compound  space group  case  theory  cell volume per atom [Å³ per atom]  observed
In5Ga3Se7S  P3m1  +2.4% biaxial strain in the (0001) plane  MACE-MPA-0+D3(BJ) (machine-learned potential)  28.8  -
LaIrSi2  Cmcm  -  r²SCAN  19.5  -
cadmium sulphide  No. 160  +3% strain applied along the [11̄00] axis  LDA  23.8  unstrained CdS (F-43m): volume 24.81 Å³/atom (diffraction)
PdAu₂Sn₄  No. 166  -  N12  22.8  -